Simulation summary

Task: estimate the GGA-PBEsol result for Ge_Al in GaAlO₃ (No. 161) (25% Ge-doped).
Answer: cell parameter a 4.957 Å, unit cell dimension c 13.41 Å, average distance from the dopant site to its 6 nearest neighbors 2.069 Å and change in cell volume per atom 4.394 %

Task: estimate the WC result for a (0001) film of Lu₂O₃ (roughly 12 Å in thickness, outermost O sites occupied by Se).
Answer: valence band maximum below the vacuum level 5.98 eV

Task: estimate the DFT-LDA result for Li2BiAsO6 (R3) (remark: doubtful: the cell and its end members may not have kept one structure).
Answer: formation energy referenced to the R3̄ phases of LiAsO₃ and LiBiO₃ 11.90 meV/atom

Q: What does GGA-PBEsol give for the (101̄1) PtTe surface (No. 166) (10.1-Å-thick slab)?
A: The work function is 4.82 eV.

Task: estimate the PET-OMat-S (machine-learned potential) result for Cl_I⁰ in CsRbClI (No. 99) (32-atom host supercell, chemical potentials taken from the elemental phases).
Answer: energy of formation -0.96 eV

Task: estimate the HSE result for the (112̄0) ordered ZnS₀.₅Te₀.₅ surface (No. 156) (8.1-Å-thick slab).
Answer: E_vac − E_CBM 3.04 eV

Task: estimate the GGA-PBEsol result for the (010) WSiGe surface (No. 59) (12.0-Å-thick slab).
Answer: density of states within about 0.2 eV of the Fermi energy 0.629 states/eV per atom

Task: estimate the GGA-PBEsol result for the (001) Ru₂Al₃ surface (No. 139) (21.4-Å-thick slab).
Answer: work function 3.32 eV

Task: estimate the GGA-PBEsol result for a neutral H interstitial in NiO (R-3m) (28-atom cell) (remark: doubtful: the moment doesn't fit the electron count, so bands are partly filled on this k-mesh).
Answer: net spin magnetization integrated over the cell 0.807 Bohr magnetons and maximum spin magnetic moment on a single atom 1.250 Bohr magnetons

Task: estimate the DFT-LDA result for the (112̄0) Cd₂AsCl surface (No. 156) (9.0-Å-thick slab).
Answer: E_vac − E_CBM 4.74 eV

Task: estimate the GGA-PBE result for Sr5CaNb2O8 (I4/mmm) (remark: doubtful: it includes the strain energy of another functional's geometry).
Answer: formation enthalpy -2.12 eV atom⁻¹

Task: estimate the PBE+D4 result for v_In⁰ in ordered In₀.₅Ga₀.₅Te (No. 187) (32-atom supercell).
Answer: calculated max. energy gap near E_F 0.262 eV and calculated highest occupied to lowest unoccupied eigenvalue gap 0.000 eV

Q: What does rev-vdW-DF2 give for GeSb₂Se₂Te₂ (No. 160)?
A: The volume is 28.5 Å^3/atom.

Task: estimate the GGA-PBE result for a neutral K vacancy in K2TaNbO6 (P4/mmm) (30-atom cell, from the pure elements) (remark: doubtful: it includes the strain energy of another functional's geometry).
Answer: energy of formation 4.05 eV

Task: estimate the PW91 result for a (001) film of Al₂Si₂O₇ (~9 Å thick, indexed on the ordered crystal's axes).
Answer: calculated minimum direct energy gap 4.927 eV

Q: What does GGA-PBE give for Ni₃Al₄ (No. 12) (remark: doubtful: it includes the strain energy of another functional's geometry)?
A: The formation enthalpy is -0.38 eV atom⁻¹.

Q: What does GGA-PBEsol give for ordered Sc₀.₇₅In₀.₂₅N (No. 123)?
A: The cell parameter a is 3.185 Å and the unit cell dimension c is 9.075 Å.

Task: estimate the DFT-LDA result for the (101̄0) hexagonal NiSe surface (6.3-Å-thick slab).
Answer: work function 5.11 eV

Task: estimate the rev-vdW-DF2 result for the (101̄0) Ta₅NbN₆ surface (No. 189) (4.5-Å-thick slab).
Answer: work function 4.83 eV

Q: What does GGA-PBE give for zinc-blende InP (F-43m)?
A: The formation enthalpy is -0.26 eV atom⁻¹.
When InP (F-43m) is measured, the formation enthalpy is -75 kJ/mol, or -0.39 eV/atom (298 K, thermochemical tables).

Task: estimate the GGA-PBEsol result for I substituting for Se in PdSeS (P21/c) (1 in 8).
Answer: energy of substitution 0.77 eV

Q: What does GGA-PBEsol give for Si_Co⁰ in CoNiSi₂ (No. 31) (-1.5% biaxial epitaxial strain on (100) (ordered-phase indexing), 32-atom simulation cell, elemental phases as reference)?
A: The energy of formation is 2.18 eV.

Q: What does PBE+D3 give for a (111) film of AuCu₃ (roughly 11 Å in thickness, outermost Cu sites occupied by Ag) (remark: doubtful)?
A: The density of states within about 0.2 eV of the Fermi energy is 0.365 states/eV per atom.

Q: What does SevenNet-l3i5 (machine-learned potential) give for Gd₄O₄SeS (No. 10)?
A: The formation energy referenced to the P3̄m1 phases of Gd₂O₂Se and Gd₂O₂S is 4.470 meV/atom.

Q: What does r²SCAN give for Au4Ga2Sn4BiSb (P-42m) (remark: doubtful: it includes the strain energy of another functional's geometry)?
A: The formation enthalpy is -0.01 eV atom⁻¹.

Task: estimate the r²SCAN result for SnGeO4 (P2).
Answer: formation enthalpy -1.60 eV atom⁻¹

Task: estimate the GGA-PBE result for the (001) FeNiSi₂ surface (No. 4) (13.4-Å-thick slab) (remark: doubtful).
Answer: work function 4.53 eV

Q: What does MEAM (force field) give for Co2Ni (P-3m1)?
A: The single-crystal elastic constant C44 is 79.21 GPa, the Poisson's ratio (Voigt–Reuss–Hill average) is 0.313, the longitudinal wave speed c_L in a polycrystal is 6.053 km/s, the polycrystalline transverse sound velocity is 3.157 km/s and the elastic Debye temperature θ_D is 472.8 K.

Q: What does GGA-PBE give for Liᵢ⁰ in InGaS₃ (No. 155) (30-atom supercell)?
A: The maximum atomic displacement in the host lattice is 0.346 Å.

Task: estimate the PET-MAD-S 1.6 (machine-learned potential) result for WRuO₄ (No. 65).
Answer: bulk modulus 234 GPa

Task: estimate the DFT-LDA result for the (010) FeNiB₂ surface (No. 31) (10.2-Å-thick slab).
Answer: work function 4.81 eV

Task: estimate the GGA-PBE result for ScBi₂AlO₆ (No. 146).
Answer: formation enthalpy -2.23 eV atom⁻¹